Simulation summary

Q: What does LDA give for Cu3Au-type VIr3?
A: The average volume per atom is 13.4 Å³ per atom.
Measurements on it find a volume of 13.83 Å³/atom (diffraction).

Task: estimate the PBEsol result for tetragonal intermetallic Co2PtPd (P4/mmm).
Answer: magnetic moment per atom 1.12 μ_B/atom

Q: What does SevenNet-0+D3(BJ) (machine-learned potential) give for orthorhombic ordered ZnS0.5Se0.25Te0.25 (Amm2)?
A: The formation energy per atom is -0.66 eV/atom.

Q: What does PBEsol+D3(BJ) give for rhombohedral LiSbTe2 (R-3m)?
A: The calculated min. direct gap is 0.772 eV.

Q: What does PBEsol give for Bi2InTeSe3Cl (Cm)?
A: The calculated bandgap energy is 0.88 eV.

Task: estimate the B1WC result for rhombohedral yttrium thallium zirconium telluride (Y3Tl3ZrTe8) (R-3m).
Answer: calculated min. direct gap 0.873 eV

Task: estimate the PBEsol result for orthorhombic hafnium tantalum nickel silicide (HfTaNi4Si4) (Cmmm) (under an applied pressure of 20 GPa).
Answer: D(E) averaged from about 0.2 eV below to about 0.2 eV above E_F 0.528 states/eV per atom

Task: estimate the rigid-ion Morse (force field) result for orthorhombic zinc zirconium oxide (Zn2ZrO4) (Imma).
Answer: minimum optical phonon frequency ω_min at the Γ point (imaginary modes negative) 100.3 cm^-1

Task: estimate the PBEsol result for orthorhombic intermetallic Ca2CuNi2 (Immm).
Answer: D(E) averaged from about 0.2 eV below to about 0.2 eV above E_F 0.499 states/eV per atom, Voigt–Reuss–Hill shear modulus 34.15 GPa, Young's modulus E in the Hill approximation 88.50 GPa, intraband plasma frequency ω_p (isotropic average) 3.874 eV, direction-averaged ρλ 15.81 10⁻¹⁶ Ω m² and polycrystalline Poisson's ratio ν (Hill average) 0.295

Task: estimate the LDA result for orthorhombic nickel tin antimonide (NiSnSb) (Pmn2_1) (remark: doubtful: it includes the strain energy of another functional's geometry).
Answer: formation energy per atom -0.22 eV/atom

Q: What does PBEsol give for tetragonal ordered Zr0.5Ti0.5AgCuIn (P-4m2) (with the lattice vectors of ZrTiPd2Cu2In2)?
A: The D(E) averaged from about 0.2 eV below to about 0.2 eV above E_F is 0.442 states/eV per atom.

Task: estimate the SCC-DFTB (tight binding) result for monoclinic Si (C2/m) ([100] axis strained uniaxially by -1%).
Answer: average volume per atom 21.1 Å³ per atom
As measured, unstrained Si (Fd-3m) has a volume of 20.02 Å³/atom (diffraction).

Q: What does MS1 give for tetragonal ordered LaW2Si1.5Ge0.5C (I4mm)?
A: The D(E) averaged from about 0.4 eV below to about 0.4 eV above E_F is 0.420 states/eV per atom and the mixing enthalpy with respect to P4/mmm LaW2Si2C and P4/mmm LaW2Ge2C is -0.342 meV per atom.

Q: What does HISS give for orthorhombic hafnium palladium silicide (Hf2PdSi2) (Immm)?
A: The calculated bandgap energy is 0.00 eV.

Task: estimate the HSE06 result for trigonal iron cobalt germanide (Fe2Co3Ge) (P-3m1) ([0001] axis strained uniaxially by -3%).
Answer: D(E) averaged from about 0.2 eV below to about 0.2 eV above E_F 0.111 states/eV per atom, spin polarisation near the Fermi level 99.93 %, max. atomic spin moment m_s 3.313 Bohr magnetons, E_strain 13.19 meV per atom and applied uniaxial stress (σ > 0 for tension) -12.25 GPa

Q: What does PBEsol give for AuSnSb (P3m1) (at 3 GPa)?
A: The minimum optical phonon frequency ω_min at the Γ point (imaginary modes negative) is 104.4 cm^-1.

Q: What does BLYP give for hexagonal intermetallic Zr3Ir2PdAl3 (P-62m)?
A: The D(E) averaged from about 0.2 eV below to about 0.2 eV above E_F is 0.487 states/eV per atom.

Q: What does HSE06 give for orthorhombic titanium niobium tungsten nitride (TiNbW2N4) (Amm2)?
A: The average volume per atom is 10.0 Å³ per atom.

Task: estimate the r²SCAN result for hexagonal zirconium platinum antimonide (Zr6PtSb2) (P-62m).
Answer: average volume per atom 22.0 Å³ per atom

Task: estimate the HISS result for cubic intermetallic ZrAgIn (F-43m) (remark: doubtful: the gap is so narrow that the bands may be crossed or inverted).
Answer: calculated bandgap energy 0.08 eV

Q: What does MACE-MPA-0+D3(BJ) (machine-learned potential) give for trigonal ordered GaP0.5As0.5 (P3m1) (+1.12% shear, axes [11-20] and [1-100])?
A: The minimum optical phonon frequency ω_min at the Γ point (imaginary modes negative) is 40.74 cm^-1.

Task: estimate the PET-OMAD-S (machine-learned potential) result for MgHgTe2 (I-42d) (at 1 GPa) (remark: without LO-TO splitting).
Answer: highest optical phonon frequency at Γ 259 cm^-1

Task: estimate the HSE06 result for tetragonal intermetallic Gd2YAg2Al (I4mm).
Answer: D(E) averaged from about 0.4 eV below to about 0.4 eV above E_F 0.551 states/eV per atom, spin polarisation near the Fermi level 16.47 %, max. atomic spin moment m_s 7.250 Bohr magnetons and mixing enthalpy with respect to P4/mmm Y3Ag2Al and P4/mmm Gd3Ag2Al 1.122 meV per atom

Task: estimate the revPBE0 result for trigonal zirconium tin oxide (ZrSn2O6) (P-31m).
Answer: calculated bandgap energy 5.82 eV